According to HSE06 hybrid DFT, Ag2InF5 in Cmcm (-1% biaxial strain in the (010) plane) has a theoretical lowest direct band-gap energy E$_{dir}$ of 3.039 eV.
According to B3LYP, HfSiC$_2$ in P6$_3$mc has a theoretical lowest direct band-gap energy E$_{dir}$ of 2.238 eV.
At the HISS level, C$_{18}$H$_{12}$N$_6$NiS$_4$ in P-1 (under 4 GPa pressure) shows a theoretical lowest direct band-gap energy E$_{dir}$ of 2.235 eV.
At the HSE06 hybrid DFT level, In$_5$GaP$_4$Sb$_2$ in Cm ((001) in-plane biaxial strain of +1.6%) shows a theoretical lowest direct band-gap energy E$_{dir}$ of 0.443 eV.
At the M06-SX level, SnCdZnSe$_3$ in Imm2 shows a theoretical lowest direct band-gap energy E$_{dir}$ of 1.446 eV.
According to MS1, montroydite (mercury oxide) has a theoretical lowest direct band-gap energy E$_{dir}$ of 1.799 eV.
According to r2SCANh, Cd$_2$Hg$_3$ZnS$_6$ in Cm (under 4 GPa pressure) has a theoretical lowest direct band-gap energy E$_{dir}$ of 1.317 eV.
According to GAM, Cs$_2$CuBiCl$_6$ in I4/mmm (in the Cs$_2$CuAuCl$_6$ lattice) has a theoretical lowest direct band-gap energy E$_{dir}$ of 1.915 eV.
According to GGA-PBEsol, Si$_3$Ge$_7$ in I-4m2 (uniaxial strain ∥ [100]: +2.4%) (remark: doubtful: the gap is so narrow that the bands may be crossed or inverted) has a theoretical lowest direct band-gap energy E$_{dir}$ of 0.064 eV.
According to HISS, Sr2AsBr in #166 (on the lattice of Sr2AsCl) has a theoretical lowest direct band-gap energy E$_{dir}$ of 2.428 eV, a m$_h$* (harmonic average over directions) of 0.652 m_0, a Hill shear modulus of 22.73 GPa, a VRH Young's modulus of 56.96 GPa, a stiffness matrix element C11 of 76.08 GPa and a stiffness matrix element C12 of 23.35 GPa.
According to r2SCAN meta-GGA, RaSr$_4$O$_5$ in C2/m has a theoretical lowest direct band-gap energy E$_{dir}$ of 3.361 eV.
At the DFT-LDA level, Zr4SnS7Se3 in P3m1 shows a theoretical lowest direct band-gap energy E$_{dir}$ of 0.913 eV.
According to GGA-PBEsol, MgZnO$_2$ in C2/m (under 4 GPa pressure) has a theoretical lowest direct band-gap energy E$_{dir}$ of 2.277 eV. In experiments on MgZnO2 (alloy, P63mc), the band gap is 4.5 eV (film).
According to r2SCAN+D3(BJ), alpha-As2Te3 in C2/m (+3% uniaxial strain along [001]) has a theoretical lowest direct band-gap energy E$_{dir}$ of 0.662 eV. As measured, unstrained As2Te3 (monoclinic, C2/m) has a band gap of 1.0 eV (0 K).
At the HSE06+D3 level, CO2 in Pbcn (at 1.5 GPa) shows a theoretical lowest direct band-gap energy E$_{dir}$ of 8.445 eV.
According to DD-PBE0, ZrSn$_2$PtS$_8$ in P3m1 (uniaxial strain ∥ [1-100]: +3%) has a theoretical lowest direct band-gap energy E$_{dir}$ of 1.731 eV.